When rhombohedral F6FeRb (R-3m, no. 166) is calculated with vdW-DF2, the heat of formation is -2.44 eV per atom. When trigonal Cd6SSeTe4 (P3m1, no. 156) is calculated with HSE06, the theoretical bandgap is 1.08 eV. We ran LDA on Cu2HgSiSe2Te2 (Fmm2) and found that its DOS within ~0.2 eV of E_F is 0.045 states/eV per atom. We ran PBEsol on tetragonal Hf2InZr (P4/mmm, no. 123) and found that its lowest Γ-point phonon frequency excluding acoustic modes (imaginary reported as negative) is 80.08 cm^-1. We ran SevenNet-l3i5 (machine-learned potential) on cubic KLi2Sb (Fm-3m, no. 225) and found that its volume per atom is 24.1 Å3/atom. When trigonal As2In3P (P3m1, no. 156) is calculated with r2SCAN, the crystal density is 5.275 g cm⁻³, the mean distance to the closest neighbouring atom is 2.600 Å, the a is 4.271 Å, the lattice parameter c is 10.47 Å and the mean distance between the arsenic site and the 4 closest atoms is 2.631 Å. When orthorhombic GaY (Cmcm, no. 63) is calculated with LDA, the DOS within ~0.2 eV of E_F is 0.874 states/eV per atom. When monoclinic AlN2Sc (C2/m, no. 12) (+3% biaxial strain in the (100) plane) is calculated with PBEsol, the volume per atom is 10.3 Å3/atom. In the lab, KNaSe (Pnma) shows a volume of 28.00 Å³/atom (diffraction). When tetragonal KNaSe (P4/nmm, no. 129) is calculated with PET-OMat-S (machine-learned potential), the volume per atom is 32.0 Å3/atom. We ran PBEsol on cubic Cu4LiTi (F-43m, no. 216) and found that its heat of formation is 0.00 eV per atom. We ran vdW-DF3-opt2 on rhombohedral Hg4S2SeTe (R3m, no. 160) and found that its volume per atom is 29.5 Å3/atom. When cubic AgF6PdRb2 (Fm-3m, no. 225) is calculated with r2SCAN, the heat of formation is -2.11 eV per atom. We ran PET-OMAD-S (machine-learned potential) on triclinic AlSe3TeTlZn (P1, no. 1) and found that its lowest Γ-point phonon frequency excluding acoustic modes (imaginary reported as negative) is 56.59 cm^-1. We ran PBEsol on tetragonal Pt3Ru (I4/mmm, no. 139) (on the lattice of RuIr3) and found that its electron-phonon resistivity at 300 K is 7.5 micro-ohm cm. We ran PBEsol on monoclinic Ba5S2Se4Sr (C2/m, no. 12) and found that its volume per atom is 33.1 Å3/atom. We ran r2SCAN on hexagonal Ca6S5Se (P-62m, no. 189) and found that its electron band mass is 0.51 m₀. When orthorhombic InLiSc2 (Cmcm, no. 63) is calculated with r2SCAN+rVV10+SOC, the volume per atom is 21.3 Å3/atom. We ran PBEsol on tetragonal AsInO4 (I-4, no. 82) and found that its lowest Γ-point phonon frequency excluding acoustic modes (imaginary reported as negative) is 107.6 cm^-1, its ε_∞ (isotropic average) is 2.849, its static refractive index n(0) averaged over directions is 1.688 and its refractive index difference n_e − n_o is -0.008. We ran PBEsol on ZrPt2Ge3 (Pm) (remark: without LO-TO splitting) and found that its maximum zone-center phonon frequency (no LO-TO splitting) is 251 cm^-1. We ran PBEsol on tetragonal NaPSr (P4/nmm, no. 129) and found that its volume per atom is 32.1 Å3/atom. We ran r2SCAN on tetragonal Cu4RbS3 (P4/mmm, no. 123) and found that its volume per atom is 18.0 Å3/atom. When wurtzite CdSe (P63mc) (+1.6% biaxial strain in the (11-20) plane, other dimensions held) is calculated with PET-OMAD-S (machine-learned potential), the ΔE vs. the undeformed cell is 4.898 meV per atom and the mean biaxial stress (tension positive) is 1.694 GPa. We ran PBEsol on tetragonal Pd7V (I4/mmm, no. 139) and found that its theoretical bandgap is 0.00 eV. We ran PBEsol on monoclinic GeO6Zr2 (Cm, no. 8) and found that its bulk modulus K is 145 GPa.